Computed values

Within revTPSS, NiP<sub>2</sub> (Pnnm) is found to have a computed energy band gap of 0.00 eV. Experiment gives NiP2 (monoclinic, C2/c) a band gap of 0.5 eV (polycrystal, thermal gap, extrapolated to 0 K, resistivity versus temperature).

Within hybrid DFT (HSE06), Sc<sub>2</sub>S (P6<sub>3</sub>mc) is found to have a computed energy band gap of 0.00 eV.

Ruddlesden–Popper Cs<sub>3</sub>Cd<sub>2</sub>Cl<sub>7</sub> was studied in hybrid DFT (HSE06), where its computed energy band gap equals 3.82 eV. When Cs3Cd2Cl7 (Ruddlesden-Popper n=2, I4/mmm) is measured, the optical gap is 4.7 eV (nanostructure, diffuse reflectance UV-vis).

RbMgH2F (P4/mmm) (+2.25% uniaxial strain along [110]) was studied in PBEsol+D4, where its computed energy band gap equals 2.50 eV.

Within hybrid DFT (HSE06), W<sub>2</sub>AgRh (Pmm2) (using the W<sub>2</sub>IrRh cell parameters) is found to have a computed energy band gap of 0.00 eV.

Within DD-r2SCANH, RbKH2Cl4 (I422) is found to have a computed energy band gap of 8.92 eV.

Mg<sub>2</sub>SeTe (P3m1) (under +6.75% shear between [0001] and [1-100]) was studied in hybrid DFT (HSE06), where its computed energy band gap equals 2.60 eV.

Within HISS, ScNb<sub>2</sub>Al (P4/mmm) is found to have a computed energy band gap of 0.00 eV.

Within HISS, D019 YAl3 (P63/mmc) is found to have a computed energy band gap of 0.00 eV.

rock salt PbTe was studied in hybrid DFT (HSE06), where its computed energy band gap equals 1.18 eV. Experiment gives it a band gap of 0.3 eV (298 K).

InAlP<sub>2</sub> (P3m1) (-2.25% strain along [0001], no Poisson relaxation) was studied in M08-SO, where its computed energy band gap equals 4.04 eV. Experiment gives In0.5Al0.5P (zincblende random alloy, F-43m) a smallest direct gap of 2.6 eV (film, low-temperature optical absorption).

LiN<sub>3</sub> (R-3m) was studied in HSEsol, where its computed energy band gap equals 4.96 eV.

Within DFT (PBEsol), Au<sub>2</sub>CaSiTe<sub>4</sub> (I-42m) is found to have a computed energy band gap of 0.25 eV.

Within HSE06+D3(BJ), 4H-SnS<sub>2</sub> ((0001) biaxial strain, ε = +1%) is found to have a computed energy band gap of 2.08 eV. When unstrained SnS2 (4-layer polytype, P63mc) is measured, the band gap is 2.22 eV (optical absorption).

Within DFT (r2SCAN), MoV (Pm-3m) is found to have a computed energy band gap of 0.00 eV.

Within PBE0, Li<sub>2</sub>BaSrSb<sub>2</sub> (P-3m1) is found to have a computed energy band gap of 1.84 eV.

Within hybrid DFT (HSE06), Hg<sub>2</sub>Mg<sub>4</sub>S<sub>3</sub>Se<sub>3</sub> (P3m1) is found to have a computed energy band gap of 1.79 eV.

DyPtSi3 (I4mm) was studied in HSE12s, where its computed energy band gap equals 0.00 eV.

BaSrMgMoO<sub>6</sub> (F-43m) (under 15 GPa) was studied in hybrid DFT (HSE06), where its computed energy band gap equals 3.55 eV.

Hf<sub>2</sub>V<sub>3</sub>Ni (R-3m) was studied in hybrid DFT (HSE06), where its computed energy band gap equals 0.00 eV.

Within B1WC, Fr<sub>2</sub>LuAgBr<sub>6</sub> (Fm-3m) (ε_[110] = -1.5%, uniaxial) (remark: doubtful: the step to a band edge, which was taken from another method's bands, may not hold here) is found to have a computed energy band gap of 4.01 eV.

Within optB88-vdW, GeSi (Iba2) is found to have a computed energy band gap of 0.00 eV. Measurements on Si0.5Ge0.5 (alloy, amorphous) find an optical gap of 1.43 eV (film, hydrogenated a-Si,Ge:H, about 50 at.% Ge, magnetron sputtered, Tauc plot).

MgBeSn<sub>2</sub>P<sub>2</sub>As<sub>2</sub> (P1) ((001) biaxial strain, ε = +3%) was studied in revTPSS, where its computed energy band gap equals 0.78 eV.

Fr<sub>5</sub>CuO<sub>2</sub>Te (P4/mmm) ((110) biaxial strain, ε = -2%) was studied in hybrid DFT (HSE06), where its computed energy band gap equals 1.51 eV.